crystal, space group, system, experiment, method, remark, result
(010) B27 titanium monosilicide surface, -, 3.6 Å film, -, PBE, -, work function 4.31 eV
Pd4SnPbGe2, Cc, -, -, LDA, -, density of states within about 0.4 eV of the Fermi level 0.292 states/eV per atom; energy of mixing from Pd2SnGe and Pd2PbGe in the Pmn21 structure 2.478 meV/atom
gallium antimonide (GaSb), I-4m2, "Te atom occupying a Sb lattice site, under +3% of biaxial strain in the (001) plane, 1 in 16", -, PBE, doubtful: it includes the strain energy of another functional's geometry, substitution energy 0.02 eV
Li2RhPtGa4, R-3m, "In substituting for Ga (14-fold site), under +2% of biaxial strain in the (0001) plane ({111} on the underlying cubic axes), 1 in 16", -, r²SCAN, -, density of states within about 0.4 eV of the Fermi level 0.318 states/eV per atom
wurtzite ZnO, P63mc, "(10-10) surface, 11.4 Å film", bulk ZnO (P63mc): band gap 3.37 eV (300 K), PBEsol, -, calculated smallest direct gap 0.862 eV
Ga2TeSe, P3m1, "two-dimensional (2D) nanosheet, 2 layers", -, r²SCAN, doubtful, ionization potential 5.71 eV
In3Al2As5, Cm, "P atom occupying an As lattice site (site 2 of 5), 1 in 15", -, TPSS, doubtful: it includes the strain energy of another functional's geometry, substitution energy -0.08 eV
AlB2-type ThAl2, -, "neutral interstitial Th, 36-atom cell", -, r²SCAN, -, largest shift of a host atom 0.895 Å
GeSiO4, Cmmm, "neutral Si vacancy, 24-atom cell", -, PBE+D3(BJ), "doubtful: the moment doesn't fit the electron count, so bands are partly filled on this k-mesh", net spin moment of the cell 3.663 μB; largest spin moment on one atom 0.312 μB
HfZrN2, I41/amd, "(001) surface, 9.1 Å film", -, rev-vdW-DF2, -, work function 2.50 eV
cubic SrTiO3, Pm-3m, "neutral Sr vacancy, 40-atom cell, from the pure elements", -, r²SCAN+rVV10, doubtful: it includes the strain energy of another functional's geometry, formation energy 9.84 eV
Ti2HgSn, -, "thin film exposing the (110) face, about 7 Å thick ({101} on the underlying tetragonal axes), with Pb for the outermost Hg", -, PBEsol, -, work function 4.09 eV
tungsten dinitride (WN2), P-6m2, "(11-20) surface, 7.2 Å film", -, PBE, -, work function 3.45 eV
TiMoNH, R3m, "(11-20) surface, 8.9 Å film", -, PBE, -, density of states within about 0.2 eV of the Fermi level 0.667 states/eV per atom
manganese metagermanate ilmenite, -, "neutral interstitial O, 40-atom cell", -, PBEsol, -, calculated widest gap near the Fermi level 1.014 eV; calculated gap between filled and empty levels 1.014 eV
w-boron nitride, -, "S atom occupying a N lattice site, 1 in 18", -, r²SCAN, -, lattice constant a 2.580 Å; lattice constant c 4.280 Å; mean distance from the doped site to its 4 nearest neighbours 1.796 Å; change in volume per atom 4.334 %
KB3H3, Fm-3m, -, a = 8.839 Å (crystal structure determination), PBEsol, -, lattice constant a 8.703 Å
CoRuCu2Al8, I4/mmm, -, -, PET-OMat-S (machine-learned potential), -, shear modulus (Hill average) 30.86 GPa; Young's modulus (Hill average) 84.08 GPa; highest zone-centre vibration of the computed cell 344.9 cm⁻¹; energy of mixing from RuCuAl4 and CoCuAl4 in the P4/mmm structure 3.972 meV/atom
TiAl3, Cmmm, "neutral Ti vacancy, 36-atom cell", -, r²SCAN, -, density of states within about 0.4 eV of the Fermi level 0.476 states/eV per atom
KBe2BO3F2, R32, "neutral Be vacancy, 36-atom cell", -, PBEsol, -, mean outward shift of the defect site's first shell of neighbours -0.035 Å; largest shift of a host atom 1.076 Å
6R-tantalum diselenide, -, "two-dimensional (2D) nanosheet, 3 layers", "TaSe2 (P63/mmc): work function 5.5 eV (film, 4 layers, in-situ ultraviolet photoemission)", r²SCAN, doubtful, work function 4.81 eV
CoCuRh4O8, F-43m, -, -, PBEsol, doubtful, density of states within about 0.4 eV of the Fermi level 0.452 states/eV per atom; spin polarisation near the Fermi level -36.17 %
(11-20) CdHgSTe surface, R3m, 8.7 Å film, -, PBE, -, electron affinity 4.40 eV
diamond cubic Si, Fd-3m, "(111) surface, 6.3 Å film, hydrogen-capped", -, PBE, -, ionization potential 4.93 eV